compound, symmetry, case, functional, total EPC strength, measured
Pt₂NdB₂C, "I4/mmm, No. 139", -, linear response in r2SCAN, 0.99, -
V₂Nb₂C₃, "C2/m, No. 12", -, linear response in r2SCAN, 0.44, -
Mg2AlN2, P-3m1, spin-orbit: if heavy, linear response in r2SCAN, 0.27, -
ordered Hf₀.₂₅Zr₀.₇₅N, "Pm3̄m, No. 221", -, linear response in r2SCAN, 0.85, -
Ru₂LaAs₂, "I4/mmm, No. 139", -, linear response in r2SCAN, 1.42, -
Rh₄YCa, "F4̄3m, No. 216", spin-orbit: if heavy, linear response in r2SCAN, 0.42, -
Nb₄C₃Br₂, "P3̄m1, No. 164", spin-orbit: if heavy, linear response in r2SCAN, 0.65, -
Pd₂GeAs, "Pmn2₁, No. 31", -, linear response in r2SCAN, 0.58, -
VTiC₂, "R3̄m, No. 166", -, linear response in PBEsol, 0.48, -
Ti₄SiN₃, "R3̄m, No. 166", -, linear response in r2SCAN, 0.55, -
Nb₂SiC, "P6₃/mmc, No. 194", spin-orbit: if heavy, linear response in r2SCAN, 0.36, -
NbB2, I41/amd, -, linear response in PBEsol, 0.62, "NbB2 (P6/mmm): electron–phonon coupling constant 0.36 (polycrystal, by McMillan's formula, McMillan formula from calorimetric Tc and Debye temperature)"
ordered In₀.₅Ga₀.₅Pb, "P2/c, No. 13", -, linear response in PBEsol, 1.24, -
Zr₅N₄, "I4/m, No. 87", -, linear response in r2SCAN, 0.81, -
Zr₂Sc₂YN₅, "C2/m, No. 12", -, linear response in r2SCAN, 0.42, -
beryllium diboride, "Cmcm, No. 63", -, linear response in r2SCAN, 0.22, -
Re₂Tm, "P6₃/mmc, No. 194", -, linear response in r2SCAN, 0.68, -
Zr₆ScN₈, "Fm3̄m, No. 225", -, linear response in r2SCAN, 0.47, -
Li3CaB6C6, P-31m, -, linear response in r2SCAN, 0.87, -
Pb₅Hg₁₁Ca₂, "P3m1, No. 156", -, linear response in PBEsol, 1.20, -
Be₂Pd, "P6₃/mmc, No. 194", spin-orbit: if heavy, linear response in r2SCAN, 0.37, -
C49 titanium disilicide, "Cmcm, No. 63", spin-orbit: if heavy, linear response in r2SCAN, 0.20, -
Mg3B5C, R32, -, linear response in r2SCAN, 0.19, -
Sc8O6N, Fm-3m, spin-orbit: if heavy, linear response in r2SCAN, 0.53, -
MgLi₂B₂, "R3̄m, No. 166", spin-orbit: if heavy, linear response in r2SCAN, 0.45, -
VB₃, "R3̄m, No. 166", spin-orbit: if heavy, linear response in r2SCAN, 0.56, -
LaRhSi, P213, -, linear response in PBEsol, 0.35, -
Sc₂AsS, "R3̄m, No. 166", spin-orbit: if heavy, linear response in r2SCAN, 0.32, -
Y4Se3S, P4/mmm, spin-orbit: if heavy, linear response in r2SCAN, 0.92, -
PdMg₄La, "Pmma, No. 51", -, linear response in r2SCAN, 0.47, -
Sc₄As₃S, "Cmmm, No. 65", -, linear response in r2SCAN, 0.19, -
CdSr₄Si₇, "P6̄m2, No. 187", spin-orbit: if heavy, linear response in r2SCAN, 0.94, -